DFT results

* BaPbFeBiO6 in F-43m: GGA-PBE magnetic moment 0.30 μB per atom
* rhombohedral potassium niobium oxide, (0001) plane strained biaxially by +1.6%: GGA-PBE volume 13.8 Å³ per atom [lab value: unstrained KNbO3 (P4mm): volume 12.98 Å³/atom (diffraction)]
* LaSbN2Cl2 in Pmm2, no. 25: PBE+D3(BJ) (remark: doubtful: the average over energy may be far from the value at the Fermi level itself, and can even change the other way) D(E) averaged from about 0.2 eV below to about 0.2 eV above E_F 0.233 states/eV per atom
* HfWTi2Si4 in Pm, +2% uniaxial strain along [010]: GGA-PBE D(E) averaged from about 0.2 eV below to about 0.2 eV above E_F 0.620 states/eV per atom